Crystal & Symmetry & System & Functional & Remark & Result & measured \\
\hline
Sr2ZnGa3 & Pmm2 & - & SCAN & - & mean density of states in a window of roughly ±0.2 eV centred on E$_{F}$ 0.579 states/eV per atom & - \\
AgAl & I41/amd & on the lattice of AgIn & DFT (PBEsol) & - & mean density of states in a window of roughly ±0.2 eV centred on E$_{F}$ 0.388 states/eV per atom; Drude ħω_p (rms average over x, y and z) 8.165 eV; in-plane Drude plasma frequency 8.354 eV; ω$_{p}$ ∥ c 7.775 eV; ρ$_{0λ}$ averaged over transport directions 8.558 10⁻¹⁶ Ω m²; basal-plane resistivity scaling figure of merit (ρ$_{0λ}$) 8.319 10⁻¹⁶ Ω m² & - \\
W2CoRh & Pmm2 & - & r2SCAN meta-GGA & - & mean density of states in a window of roughly ±0.2 eV centred on E$_{F}$ 0.774 states/eV per atom; mean Fermi speed 4.542 10⁵ m/s; Drude ħω_p (rms average over x, y and z) 6.067 eV; ρ$_{0λ}$ averaged over transport directions 7.120 10⁻¹⁶ Ω m² & - \\
BaRh$_{3}$Sn$_{2}$ intermetallic & P6/mmm & - & SOGGA & doubtful: the k-mesh, or the interpolation on it, may be too coarse & mean density of states in a window of roughly ±0.2 eV centred on E$_{F}$ 0.332 states/eV per atom & - \\
SrCaZnGa intermetallic & F$\bar{4}$3m & fixed SrCaMgGa cell & OFR2 & - & mean density of states in a window of roughly ±0.2 eV centred on E$_{F}$ 0.644 states/eV per atom & - \\
MgTiCu$_{2}$Ga$_{2}$ intermetallic & P$\bar{3}$m1 & fixed MgScCu$_{2}$Ga$_{2}$ cell & r2SCAN meta-GGA & - & mean density of states in a window of roughly ±0.2 eV centred on E$_{F}$ 0.328 states/eV per atom; Drude ħω_p (rms average over x, y and z) 4.548 eV; in-plane Drude plasma frequency 4.474 eV; ω$_{p}$ ∥ c 4.692 eV; ρ$_{0λ}$ averaged over transport directions 14.81 10⁻¹⁶ Ω m²; basal-plane resistivity scaling figure of merit (ρ$_{0λ}$) 14.80 10⁻¹⁶ Ω m² & - \\
ordered BaSn$_{0.5}$Ge$_{0.5}$ & Amm2 & (001) plane strained biaxially by +2.25%, remaining dimensions unchanged & r2SCAN meta-GGA & - & mean density of states in a window of roughly ±0.2 eV centred on E$_{F}$ 0.289 states/eV per atom; mean Fermi speed 3.388 10⁵ m/s; energy relative to the unstrained structure 8.601 meV/atom; mean in-plane normal stress in the tension-positive convention 1.639 GPa & - \\
Ge1 Sc2 Se1 & P6$_{3}$/mmc & - & r2SCAN meta-GGA & - & mean density of states in a window of roughly ±0.2 eV centred on E$_{F}$ 0.173 states/eV per atom & - \\
YC2 & P6/mmm & on the lattice of YB2 & DFT (PBEsol) & - & mean density of states in a window of roughly ±0.2 eV centred on E$_{F}$ 0.451 states/eV per atom; mean Fermi speed 6.635 10⁵ m/s & - \\
CaF2-type nickel disilicide & - & under biaxial strain of -2.25% in the (110) plane & DFT (PBEsol) & - & mean density of states in a window of roughly ±0.2 eV centred on E$_{F}$ 0.296 states/eV per atom; mean Fermi speed 6.305 10⁵ m/s; Drude ħω_p (rms average over x, y and z) 5.532 eV; ρ$_{0λ}$ averaged over transport directions 12.64 10⁻¹⁶ Ω m²; energy relative to the unstrained structure 10.73 meV/atom; mean in-plane normal stress in the tension-positive convention -5.798 GPa & unstrained NiSi2 (Fm-3m): plasma energy = 4.6 eV \\
La$_{2}$RhGe (lanthanum rhodium germanide) & Amm2 & - & r2SCAN meta-GGA & - & mean density of states in a window of roughly ±0.2 eV centred on E$_{F}$ 0.814 states/eV per atom; mean Fermi speed 3.019 10⁵ m/s; Drude ħω_p (rms average over x, y and z) 3.187 eV; ρ$_{0λ}$ averaged over transport directions 16.27 10⁻¹⁶ Ω m² & - \\
Ag1 As1 Bi2 S2 & I$\bar{4}$m2 & at 1 gigapascals & DFT (PBEsol) & - & mean density of states in a window of roughly ±0.2 eV centred on E$_{F}$ 0.302 states/eV per atom & - \\
Rh$_{3}$PtGa$_{2}$ intermetallic & P$\bar{3}$m1 & fixed Rh$_{3}$NiGa$_{2}$ cell & vdW-DF2 & - & mean density of states in a window of roughly ±0.2 eV centred on E$_{F}$ 0.498 states/eV per atom & - \\
ScIrFeGa intermetallic & F$\bar{4}$3m & - & DFT (PBEsol) & - & mean density of states in a window of roughly ±0.2 eV centred on E$_{F}$ 1.086 states/eV per atom; mean Fermi speed 1.871 10⁵ m/s; degree of spin polarisation around E$_{F}$ -82.07 %; modulus of rigidity (Hill average) 76.81 GPa; aggregate Young's modulus Y (VRH) 202.2 GPa; elastic modulus C$_{11}$ 258.0 GPa & - \\
Ti$_{4}$AgAl$_{3}$ intermetallic & I4/mmm & fixed Sc$_{4}$AgAl$_{3}$ cell & DFT (PBEsol) & - & mean density of states in a window of roughly ±0.2 eV centred on E$_{F}$ 1.251 states/eV per atom & - \\
Ag$_{7}$Sn intermetallic & Fm$\bar{3}$m & under biaxial strain of +0.5% in the (111) plane & HSE06 hybrid DFT & - & mean density of states in a window of roughly ±0.2 eV centred on E$_{F}$ 0.258 states/eV per atom; energy relative to the unstrained structure 0.404 meV/atom; mean in-plane normal stress in the tension-positive convention 0.694 GPa & - \\
TaZnGa$_{2}$ intermetallic & P4/mmm & - & rev-vdW-DF2 & - & mean density of states in a window of roughly ±0.2 eV centred on E$_{F}$ 0.500 states/eV per atom; mean Fermi speed 6.243 10⁵ m/s & - \\
Mg$_{3}$Ir$_{2}$PtIn$_{3}$ intermetallic & P$\bar{6}$2m & - & r2SCAN meta-GGA & - & mean density of states in a window of roughly ±0.2 eV centred on E$_{F}$ 0.414 states/eV per atom & - \\
CaLuGaSi (calcium lutetium gallium silicide) & Amm2 & fixed CaLaGaSi cell & mBEEF & - & mean density of states in a window of roughly ±0.2 eV centred on E$_{F}$ 0.593 states/eV per atom & - \\
Cu (copper) & - & - & DFT-LDA & - & mean density of states in a window of roughly ±0.2 eV centred on E$_{F}$ 0.276 states/eV per atom; mean Fermi speed 11.55 10⁵ m/s; Drude ħω_p (rms average over x, y and z) 9.511 eV; ρ$_{0λ}$ averaged over transport directions 6.325 10⁻¹⁶ Ω m² & plasma energy = 8.88 eV (Drude fit to measured dielectric function) \\
LaAgNiZn intermetallic & R3m & fixed LaRhNiZn cell & DFT-LDA & - & mean density of states in a window of roughly ±0.2 eV centred on E$_{F}$ 0.594 states/eV per atom; mean Fermi speed 4.311 10⁵ m/s & - \\
Ge1 Si3 Ta1 W1 & Cm & - & DFT-LDA & - & mean density of states in a window of roughly ±0.2 eV centred on E$_{F}$ 0.240 states/eV per atom & - \\
Y$_{3}$ScPt$_{4}$ intermetallic & P4/mmm & - & DFT (PBEsol) & doubtful & mean density of states in a window of roughly ±0.2 eV centred on E$_{F}$ 0.508 states/eV per atom & - \\
TaNi2Al & Fm-3m & - & BEEF-vdW & - & mean density of states in a window of roughly ±0.2 eV centred on E$_{F}$ 0.591 states/eV per atom; mean Fermi speed 3.577 10⁵ m/s & - \\